| formula | symmetry | case | theory | remark | volume per atom [A^3/atom] | experiment |
|---|---|---|---|---|---|---|
| La2LuO3 | No. 164 | - | DFT (r2SCAN) | - | 15.6 | - |
| Sn4SSe3 | No. 166 | - | DFT (LDA) | - | 25.0 | - |
| Ti7Ge | No. 200 | - | DFT (r2SCAN) | - | 16.7 | - |
| Ge2STe | Cm | +0.5% biaxial strain in the (001) plane | DFT (PBEsol) | - | 22.9 | - |
| Hf2NiGa3 | No. 166 | - | rMS-RPBEl | - | 15.8 | - |
| Mg2ZrTiN4 | P2/m | - | DFT (LDA) | - | 10.4 | - |
| Al5P4As | No. 119 | external pressure of 1 GPa | GFN1-xTB (tight binding) | - | 21.2 | - |
| Hf3TiBi2P2 | P3m1 | - | PET-OMAD-S (machine-learned potential) | - | 20.1 | - |
| AgCu3Ga2 | No. 156 | - | DFT (PBEsol) | - | 13.7 | - |
| Cu2ZnCl4 | No. 111 | - | hybrid DFT (HSE06) | - | 22.6 | - |
| NaSnBr3 | No. 36 | - | r²SCAN+rVV10 | - | 31.6 | - |
| orthorhombic SiS2 | No. 72 | - | DFT (LDA) | doubtful: it relaxed to a cell whose proportions differ from the given one's by over 8% | 22.5 | volume 24.65 Å³/atom (diffraction) |
| KYS2 | R3m | - | PET-OMAD-S (machine-learned potential) | - | 25.2 | KYS2 (R-3m): volume 25.54 Å³/atom (293 K, diffraction) |
| Pb7C3 | No. 44 | - | hybrid DFT (HSE06) | - | 25.9 | - |
| RbLi2SeCl | No. 107 | - | vdW-DF2 | - | 25.4 | - |
| PdCo8 | I4/mmm | +3% biaxial strain in the (001) plane | SevenNet-0 (machine-learned potential) | - | 11.5 | - |